Calculated properties

When stannite Cu2HgSnS4 is calculated with DFT-HSE06, the calculated minimum direct energy gap is 0.69 eV and the calculated band gap in the presence of spin-orbit coupling is 0.69 eV. When it is measured, the optical gap is 0.9 eV (at an unstated temperature) and the band gap is 0.83 eV (powder, UV/Vis/NIR diffuse reflectance).
We ran DFT-HSE06 on Ba2CaO3 [P-3m1] and found that its calculated minimum direct energy gap is 3.79 eV and its calculated band gap in the presence of spin-orbit coupling is 3.63 eV.
We ran r2SCANh on GdInO3 [P63cm] and found that its calculated minimum direct energy gap is 3.47 eV, its crystal density is 7.42 g/cm^3 and its E_compound − E_competing phases is -7 meV atom⁻¹.
We ran DFT-HSE06 on hexagonal Mg3BN3 and found that its calculated minimum direct energy gap is 2.59 eV, its crystal density is 2.41 g/cm^3 and its E_compound − E_competing phases is 38 meV atom⁻¹. As measured, it has a density of 2.4 g/cm³ (hexagonal, Mg3BN3(I), low-pressure phase, calculated from lattice parameters).
We ran DFT-HSE06 on ZnSnSbAs [Cc] and found that its calculated minimum direct energy gap is 0.52 eV.
We ran DFT-HSE06 on Ce3Zr5O16 [C222] and found that its calculated minimum direct energy gap is 3.55 eV and its calculated band gap in the presence of spin-orbit coupling is 3.39 eV.
We ran DFT-HSE06 on LiAlS2 [Pna21] and found that its calculated minimum direct energy gap is 5.39 eV, its crystal density is 2.05 g/cm^3 and its E_compound − E_competing phases is -84 meV atom⁻¹.
We ran DFT-HSE06 on CsNdS2 [P63/mmc] (remark: 4f levels left out) and found that its calculated minimum direct energy gap is 3.54 eV and its calculated band gap in the presence of spin-orbit coupling is 3.05 eV.
We ran DFT-HSE06 on MgZnS2 [P-4m2] and found that its calculated minimum direct energy gap is 3.76 eV, its crystal density is 2.99 g/cm^3 and its E_compound − E_competing phases is 22 meV atom⁻¹.
When RbAgCO3 [Ibca] is calculated with DFT-HSE06, the calculated minimum direct energy gap is 3.88 eV and the calculated band gap in the presence of spin-orbit coupling is 3.87 eV.
We ran DFT-HSE06 on CsCdInTe3 [Cmcm] and found that its calculated minimum direct energy gap is 0.80 eV and its calculated band gap in the presence of spin-orbit coupling is 0.59 eV. Measurements on CsCdInTe3 (C2/c) find a band gap of 1.78 eV (direct).
When AlTaO4 [P2/c] is calculated with DFT-HSE06, the calculated minimum direct energy gap is 5.61 eV, the crystal density is 7.52 g/cm^3 and the E_compound − E_competing phases is 21 meV atom⁻¹. As measured, AlTaO4 (alumotantite, Pbcn) has a density of 7.47 g/cm³.
We ran DFT-HSE06 on antifluorite Rb2O and found that its calculated minimum direct energy gap is 3.34 eV and its calculated band gap in the presence of spin-orbit coupling is 2.67 eV.
When Nd4PdO7 [P-1] is calculated with DFT-HSE06 (remark: 4f levels left out), the calculated minimum direct energy gap is 2.78 eV and the calculated band gap in the presence of spin-orbit coupling is 2.65 eV.
We ran DFT-HSE06 on Si3As4 [P-43m] and found that its calculated minimum direct energy gap is 0.99 eV.
We ran DFT-HSE06 on MgB9N [R-3m] and found that its calculated minimum direct energy gap is 2.43 eV.
When CuHg2BS4 [I-4] is calculated with DFT-HSE06, the calculated minimum direct energy gap is 1.29 eV and the calculated band gap in the presence of spin-orbit coupling is 1.30 eV.
When CuCdInSe3 [I-42d] is calculated with DFT-HSE06, the calculated minimum direct energy gap is 0.92 eV and the calculated band gap in the presence of spin-orbit coupling is 0.83 eV.
When scheelite-type CaMoO4 [I41/a] is calculated with DFT-HSE06, the calculated minimum direct energy gap is 4.87 eV. When it is measured, the band gap is 4.76 eV (single crystal, optical absorption edge).
We ran DFT-HSE06 on CdZn4O5 [Cmc21] and found that its calculated minimum direct energy gap is 2.10 eV, its crystal density is 5.94 g/cm^3 and its E_compound − E_competing phases is 10 meV atom⁻¹.
When K3BiO4 [P-1] is calculated with DFT-HSE06, the calculated minimum direct energy gap is 2.94 eV and the calculated band gap in the presence of spin-orbit coupling is 2.97 eV.
When Ga(IO3)3 [P63] is calculated with DFT-r2SCAN, the calculated minimum direct energy gap is 4.04 eV. As measured, Ga(IO3)3 (P63) has an optical gap of 3.94 eV (at an unstated temperature, by optical measurement).
We ran DFT-HSE06 on Ba3In4O9 [R32] and found that its calculated minimum direct energy gap is 3.08 eV.
When Na8Si7O18 [R-3m] is calculated with DFT-HSE06, the calculated minimum direct energy gap is 6.65 eV.
When stannite Cu2CdSiTe4 [I-42m] is calculated with r2SCAN+rVV10, the calculated minimum direct energy gap is 0.77 eV.
We ran DFT-HSE06 on ZnHfN2 [P3m1] and found that its calculated minimum direct energy gap is 3.78 eV.
When Ba(SCN)2 [C2/c] is calculated with DFT-HSE06, the calculated minimum direct energy gap is 5.10 eV and the calculated band gap in the presence of spin-orbit coupling is 5.10 eV.
When ScAlCO [P63mc] is calculated with DFT-HSE06, the calculated minimum direct energy gap is 3.46 eV.
When RaSe2S [P-421m] is calculated with DFT-HSE06, the calculated minimum direct energy gap is 2.07 eV and the calculated band gap in the presence of spin-orbit coupling is 1.86 eV.
When TlCuZrS3 [Cmcm] is calculated with DFT-HSE06, the calculated minimum direct energy gap is 1.57 eV and the calculated band gap in the presence of spin-orbit coupling is 1.54 eV.
When PbTiO3 [Pbam] is calculated with DFT-HSE06, the calculated minimum direct energy gap is 2.85 eV, the crystal density is 8.23 g/cm^3 and the E_compound − E_competing phases is 43 meV atom⁻¹. In experiments on PbTiO3 (tetragonal, P4mm), the density is 7.94 g/cm³ (calculated from crystal structure).
We ran DFT-r2SCAN on ScMoO4 [Pbcn] and found that its calculated minimum direct energy gap is 0.54 eV.